crystal & symmetry & functional & result & measured \\
\hline
Na2MgRh2O6 & C2/m & HSE06 & highest Rh on-site moment magnitude within atom-centered spheres 0.62 Bohr magnetons; highest O on-site moment magnitude within atom-centered spheres 0.13 Bohr magnetons & - \\
V4O3F9 & P1 & HSE06 & highest V on-site moment magnitude within atom-centered spheres 1.44 Bohr magnetons; highest O on-site moment magnitude within atom-centered spheres 0.17 Bohr magnetons & - \\
In2CrF8 & C2/m & HSE06 & highest Cr on-site moment magnitude within atom-centered spheres 3.11 Bohr magnetons & - \\
Na3MnSiO4(CO3) & P2_1/m & HSE06 & highest Mn on-site moment magnitude within atom-centered spheres 3.29 Bohr magnetons & - \\
Li3Ca2MoO6 & C2/m & HSE06 & highest Mo on-site moment magnitude within atom-centered spheres 0.53 Bohr magnetons & - \\
Ba2VO4 & Pnma & HSE06 & highest V on-site moment magnitude within atom-centered spheres 0.70 Bohr magnetons & - \\
U2O2Cl5 & Cmmm & HSE06 & highest U on-site moment magnitude within atom-centered spheres 1.57 Bohr magnetons & - \\
Cs4PaU3O12 & Im-3m & HSE06 & highest U on-site moment magnitude within atom-centered spheres 0.92 Bohr magnetons & - \\
LaRhBi2 & I4/mmm & HSE06 & highest Rh on-site moment magnitude within atom-centered spheres 0.62 Bohr magnetons & - \\
BiCoPa2O8 & I-4 & HSE06 & highest Co on-site moment magnitude within atom-centered spheres 3.02 Bohr magnetons; highest O on-site moment magnitude within atom-centered spheres 0.15 Bohr magnetons & - \\
Eu2AmMoO6 & P-1 & HSE06 & highest Eu on-site moment magnitude within atom-centered spheres 6.50 Bohr magnetons; highest Am on-site moment magnitude within atom-centered spheres 5.24 Bohr magnetons; highest Mo on-site moment magnitude within atom-centered spheres 0.97 Bohr magnetons & - \\
KAg2RhCl8 & P-1 & HSE06 & highest Ag on-site moment magnitude within atom-centered spheres 0.35 Bohr magnetons; highest Cl on-site moment magnitude within atom-centered spheres 0.28 Bohr magnetons & - \\
Rb2AgHgF6 & Fm-3m & HSE06 & highest Ag on-site moment magnitude within atom-centered spheres 0.59 Bohr magnetons & - \\
magnesium manganite & Imma & HSE06 & highest Mn on-site moment magnitude within atom-centered spheres 3.95 Bohr magnetons & - \\
KPb2UCl8 & P2/m & HSE06 & highest U on-site moment magnitude within atom-centered spheres 2.72 Bohr magnetons & - \\
Fr2UBr6 & Fm-3m & HSE06 & highest U on-site moment magnitude within atom-centered spheres 1.94 Bohr magnetons & - \\
Rb2MnCl5 & I4mm & HSE06 & highest Mn on-site moment magnitude within atom-centered spheres 3.69 Bohr magnetons & - \\
MnH2P4O12 & P21/c & HSE06 & highest Mn on-site moment magnitude within atom-centered spheres 4.29 Bohr magnetons & - \\
CsKTcO4 & P2_1/m & HSE06 & highest Tc on-site moment magnitude within atom-centered spheres 0.42 Bohr magnetons & - \\
C3H8CoN2O6 & P2_12_12_1 & HSE06 & highest Co on-site moment magnitude within atom-centered spheres 2.63 Bohr magnetons & - \\
FeInF3 & I4/mcm & HSE06 & highest Fe on-site moment magnitude within atom-centered spheres 3.45 Bohr magnetons & - \\
BaNiPuO6 & P21/c & HSE06 & highest Pu on-site moment magnitude within atom-centered spheres 1.30 Bohr magnetons; highest Ni on-site moment magnitude within atom-centered spheres 0.91 Bohr magnetons; highest O on-site moment magnitude within atom-centered spheres 0.18 Bohr magnetons & - \\
NH4Ni(HCO2)Cl2 & C2/c & HSE06 & highest Ni on-site moment magnitude within atom-centered spheres 1.68 Bohr magnetons & - \\
FeSbO2Cl & P1 & HSE06 & highest Fe on-site moment magnitude within atom-centered spheres 3.45 Bohr magnetons & - \\
SrNi(SeO4)2 & R-3 & HSE06 & highest Ni on-site moment magnitude within atom-centered spheres 1.75 Bohr magnetons & - \\
Mg6NiCrO8 & P4/mmm & HSE06 & highest Cr on-site moment magnitude within atom-centered spheres 3.14 Bohr magnetons; highest Ni on-site moment magnitude within atom-centered spheres 1.64 Bohr magnetons & - \\
Pb4Fe3O8Cl & P4/mmm & HSE06 & highest Fe on-site moment magnitude within atom-centered spheres 3.94 Bohr magnetons; highest O on-site moment magnitude within atom-centered spheres 0.13 Bohr magnetons & ordered moment 3.94 μB (for Fe, at 10 K, by neutron diffraction, on a powder) \\
NaLi2ZnF6 & C2/c & HSE06 & highest Zn on-site moment magnitude within atom-centered spheres 0.32 Bohr magnetons; highest F on-site moment magnitude within atom-centered spheres 0.21 Bohr magnetons & - \\
CaLa3Mn4O10 & Pc & HSE06 & highest Mn on-site moment magnitude within atom-centered spheres 4.06 Bohr magnetons & - \\
Ra2Mn(OH)6 & P2_1/c & HSE06 & highest Mn on-site moment magnitude within atom-centered spheres 4.24 Bohr magnetons & - \\
Sr5Fe3W2O15 & I4/m & HSE06 & highest Fe on-site moment magnitude within atom-centered spheres 3.98 Bohr magnetons & - \\
copper(II) tetrafluoroborate & C2/m & HSE06 & highest Cu on-site moment magnitude within atom-centered spheres 0.84 Bohr magnetons & - \\